| Formula | Symmetry | Case | experiment | Theory | Calculated E_gap [eV] |
|---|---|---|---|---|---|
| Mg2N4SiSn | I-42m | - | - | HSE06@PBE | 2.6 |
| wurtzite InP | P63mc | - | InP (P63mc): band gap = 1.42 eV (nanostructure, 300 K, photoluminescence) | GW (G0W0@LDA) | 1.0 |
| rorisite (CaClF) | P4/nmm | using the SrFCl cell parameters | - | HSE06@PBE | 7.2 |
| AlGaSb2 | R3m | - | - | PBEsol | 0.4 |
| PtS4Sn | P-3m1 | (0001) plane strained biaxially by +2%, remaining dimensions unchanged | - | HSE06 | 1.2 |
| TaNbC | P3m1 | +4.5% biaxial strain in the (10-10) plane, other dimensions held | - | r2SCAN | 0.0 |
| zinc blende CdS | F-43m | +1.5% uniaxial deformation along [001] | unstrained CdS (sphalerite, F-43m): band gap = 2.42 eV (298 K) | B3LYP | 2.3 |
| GeSi | Pmma | biaxial ε∥ = +2%, (010) plane | Si0.5Ge0.5 (alloy, amorphous): optical gap = 1.43 eV (film, hydrogenated a-Si,Ge:H, about 50 at.% Ge, magnetron sputtered, Tauc plot) | LDA (VWN) | 0.0 |
| Al2As3Ga3P2 | Imm2 | - | - | HSE06@PBE | 2.0 |
| I2K2Na2O | I4/mmm | - | - | HSE06@PBE | 3.0 |
| HfO6Si2 | C222 | - | - | PBEsol | 4.9 |
| Al2As3In4N3 | Cm | using the In4Al2N3P3 cell parameters | - | LDA | 0.0 |
| O4SiZr | P21/c | - | O4SiZr (body-centred tetragonal, I41/amd): band gap = 6.5 eV (approximate) | r2SCAN | 3.1 |
| HfZrMo2Si2 | Pmc21 | -0.8% biaxial strain in the (001) plane | - | PBEsol | 0.0 |
| PbZrO3 | P4mm | +1.5% biaxial strain in the (001) plane | - | LAK | 2.7 |
| InN5Sc4 | C2/m | - | - | HSE03 | 1.6 |
| InGaS2 | R3m | on the lattice of InGaSe2 | - | HSE06@PBE | 1.0 |
| CoS2SbTe2 | P-6m2 | - | - | r2SCAN | 0.0 |
| BrCoS | - | 2D sheet | - | LDA | 0.0 |
| GeSe4Sn | - | 2D sheet | - | HSE06 | 0.9 |
| InN2Sc | P4/mmm | +0.5% uniaxial deformation along [110] | - | r²SCAN0 | 2.5 |
| NbO6Sc2Sr | R32 | - | - | AM05 | 0.0 |
| fluorite HfO2 | - | - | HfO2 (monoclinic, P21/c): band gap = 5.7 eV | WC | 4.0 |
| CMoN4Ti4 | Imm2 | - | - | PBE | 0.0 |